La3InS6 (P21212): calculated and measured properties

Density: calculated: DFT-r2SCAN 4.93 g/cm³ | measured: 5.2 g/cm³ (La3InS6 type, single crystal, directly measured density)
Volume: calculated: DFT-r2SCAN 24.36 Å³/atom | measured: 24.05 Å³/atom (diffraction)